Simulation summary

CoCu2In2 (P3m1, No. 156), under an applied pressure of 4 GPa by MVS (remark: doubtful) → net spin moment 0.25 μB/atom
InBN2 (P-4m2, No. 115), -1.5% [001] uniaxial strain by DFT-r2SCAN → unit-cell parameter a 2.949 Å, c 4.590 Å, crystal density 6.392 g cm⁻³, mean nearest-neighbor separation 1.782 Å, shortest bond length from B to its first coordination sphere 1.675 Å, distance from B to its farthest first-shell neighbor 1.675 Å
InSb2O4Br (P4/mmm, No. 123) by vdW-DF → computed energy band gap 1.09 eV
Pd2Cd3 (P-3m1, No. 164) by DFT-PBEsol → formation energy from the elements -0.29 eV per atom
InBSb2 (P-4m2, No. 115), -0.8% [001] uniaxial strain by DFT-HSE06 → density of states within about 0.2 eV of the Fermi energy 0.028 states/eV per atom
Ga2Sb (P63/mmc, No. 194) by DFT-HSE06 → minimum optical phonon frequency ω_min at the Γ point (imaginary modes negative) -30.03 cm-1
W5NbAl2 (P-4m2) by DFT-r2SCAN → crystal density 14.15 g cm⁻³, mean nearest-neighbor separation 2.569 Å, unit-cell parameter a 5.014 Å, c 4.975 Å, ⟨d⟩ from the Nb site to its 14 NNs 2.909 Å
Ru2Si3 (I4/mmm, No. 139) by DFT-HSE06 → formation energy from the elements -0.51 eV per atom
ScCuAu3Sn (R3m) by PET-MAD-S 1.6 (machine-learned potential) → highest phonon frequency at q = 0 for the cell used in the calculation 255.2 cm-1
Nb2AlC (R-3m, No. 166), -1.5% isotropic strain within the (0001) plane by DFT-PBEsol → cell volume per atom 14.3 Å³ per atom
NaLiAu2F8 (C2/m, No. 12), +3.6% isotropic strain within the (001) plane by DFT-r2SCAN → cell volume per atom 14.7 Å³ per atom
V3Mo3Ge2 (R32) by DFT-PBEsol → formation energy from the elements -0.38 eV per atom
RbMg4P2Bi (R-3m) by PET-MAD-S 1.6 (machine-learned potential) → elastic tensor component C44 22.58 GPa, νH 0.236, longitudinal wave velocity of the polycrystalline aggregate 4.409 km/s, polycrystalline transverse sound velocity 2.591 km/s, θD from elastic constants 284.2 K
antiperovskite Ca3SnO, +2.25% isotropic strain within the (110) plane by DFT (LDA) → cell volume per atom 21.6 Å³ per atom; vs expt.: unstrained Ca3SnO (Pm-3m): volume 22.59 Å³/atom (diffraction)
LaGaSe2 (Pmn21, No. 31) by PET-OMat-S (machine-learned potential) (remark: without LO-TO splitting) → highest phonon wavenumber at q = 0 (without LO–TO splitting) 214 cm-1
Cd3Se2Te (I-4m2, No. 119) by SCAN → cell volume per atom 30.4 Å³ per atom